DFT results

hexagonal InKO2 (P63/mmc) by MN15 → calculated smallest direct gap 5.352 eV
WAs2 (C2/m), -0.5% biaxial strain in the (001) plane by DFT-PBEsol → volume 16.6 Å³ per atom
rhombohedral AlInS3 (R32) by DFT (r2SCAN) → mean electron mass 0.16 electron masses
hexagonal ZnLaGe (P6/mmm) by MACE-MPA-0 (machine-learned potential) → volume 24.1 Å³ per atom
rhombohedral TiVCN (R3m), at 2.5 GPa by r2SCAN+rVV10 → calculated band gap 0.00 eV
trigonal K2CsI3 (P-3m1) by HSE06+BSE → refractive index at 589 nm with excitons 1.928
rhombohedral NbLi2AsO6 (R-3) by optPBE-vdW → volume 9.9 Å³ per atom
rhombohedral Nb2W3Ta2 (R-3m) by DFT-PBEsol → density of states within about 0.2 eV of the Fermi level 0.820 states/eV per atom, shear modulus (Hill average) 69.24 GPa, Young's modulus (Hill average) 189.9 GPa, elastic constant C11 336.7 GPa, elastic constant C12 195.3 GPa, elastic constant C13 208.9 GPa
tetragonal MoSrO4, +3% biaxial strain in the (100) plane by DFT (r2SCAN) → static permittivity 9.7 [lab value: unstrained MoSrO4 (I41/a): static permittivity = 9.49 (ceramic, microwave frequency)]
monoclinic SnMgPb2Se4 (P2/m), on the lattice of Pb2CdSnSe4 by hybrid DFT (HSE06) → calculated smallest direct gap 0.276 eV
InGaAl4N4P2 (Cm) by DFT (r2SCAN) → density of states within about 0.4 eV of the Fermi level 0.057 states/eV per atom, highest zone-centre vibration of the computed cell 722.7 cm⁻¹, energy of mixing from InAl2N2P and GaAl2N2P in the P3m1 structure -1.412 meV/atom
orthorhombic Sn2AlGaCo4 (Pmmm) by PBEsol+SOC → net moment 0.31 μB per atom
cubic VLiF6 (Fm-3m) by DFT (r2SCAN) → lowest optical phonon at the zone centre (negative if imaginary) -40.38 cm⁻¹
ZnSnSb2 (I-42d) by DFT-PBEsol → lowest optical phonon at the zone centre (negative if imaginary) 43.25 cm⁻¹, mean lattice thermal conductivity at 300 K 10.30 W/(m K), lattice thermal conductivity across the c axis at 300 K 10.32 W/(m K), lattice thermal conductivity along the c axis at 300 K 10.25 W/(m K), mean lattice thermal conductivity at 300 K with a single isotope of each element 10.49 W/(m K) [lab value: thermal conductivity = 4.1 W/(m K) (polycrystal, 85% dense, 295 K, less the electrons' part, laser flash)]
BaGa2Si2 (P-3m1) by DFT-PBEsol (remark: without LO-TO splitting) → top optical phonon 311 cm⁻¹
tetragonal PtCaCN (P4/nmm), on the lattice of CaNiCN by HISS → calculated band gap 0.00 eV
tetragonal SO2 (P42/mbc) by HSE06+D3(BJ) → volume 14.0 Å³ per atom [lab value: SO2 (Aea2): volume = 18.45 Å³/atom (143 K, diffraction)]
tetragonal GaZn2AgTe4 (I-42m) by PET-OMat-S (machine-learned potential) (remark: without LO-TO splitting) → top optical phonon 194 cm⁻¹
tetragonal Al2CaTe4 (I422) by WC (remark: doubtful: it includes the strain energy of another functional's geometry) → energy of formation -0.74 eV per atom
cubic NiCo3Si8 (Pm-3m), +4.5% biaxial strain in the (110) plane by DFT (r2SCAN) → resistivity at 300 K 14.7 μΩ cm
Sr2CaInO (P4/mmm) by hybrid DFT (HSE06) → lowest optical phonon at the zone centre (negative if imaginary) 71.27 cm⁻¹
orthorhombic Ni2NbTi3 (Fmm2) by hybrid DFT (HSE06) → volume 14.7 Å³ per atom
trigonal In4Al2AsBi5 (P3m1) by DFT-PBEsol → shear modulus (Hill average) 18.62 GPa, Young's modulus (Hill average) 48.41 GPa, elastic constant C11 68.92 GPa, elastic constant C12 26.97 GPa, elastic constant C13 24.36 GPa, elastic constant C33 73.68 GPa
TaV5Rh2 (P-4m2) by rVV10 → volume 14.5 Å³ per atom
rhombohedral KCsBrI (R3m), +2% uniaxial strain along [0001] by DFT (r2SCAN) → lattice constant a 5.017 Å, lattice constant c 25.75 Å, density 3.363 g/cm³, mean distance to the nearest neighbour 3.504 Å, shortest distance from Br to its first shell of neighbours 3.407 Å, longest distance from Br to its first shell of neighbours 3.648 Å
triclinic Ga2InAlS4Se2 (P1), +2.4% uniaxial strain along [010] by DFT (r2SCAN) → energy relative to the unstrained cell 1.931 meV/atom, uniaxial stress, positive in tension 1.053 GPa
tetragonal ordered Ba0.25Ca0.75Se (P4/mmm) by PET-MAD-S 1.6 (machine-learned potential) → bulk modulus 47 GPa
orthorhombic Nb2TaC2 (Immm) by DFT-PBEsol → longitudinal speed of sound in a polycrystal 6.606 km/s, transverse speed of sound in a polycrystal 3.780 km/s, elastic Debye temperature 534.4 K
VFe (C2/c) by DFT (r2SCAN) (remark: doubtful) → volume 12.4 Å³ per atom [lab value: VFe (Pm-3m): volume = 12.32 Å³/atom (diffraction)]
MnCo2Pb3 (Cmmm) by SevenNet-l3i5 (machine-learned potential) (remark: without LO-TO splitting) → top optical phonon 182 cm⁻¹
Ta4Nb2V (Cmmm) by hybrid DFT (HSE06) → calculated band gap 0.00 eV
tetragonal In4AuCuSc6 (I4/mmm), +1.5% biaxial strain in the (001) plane by DFT (r2SCAN) → lowest optical phonon at the zone centre (negative if imaginary) -44.04 cm⁻¹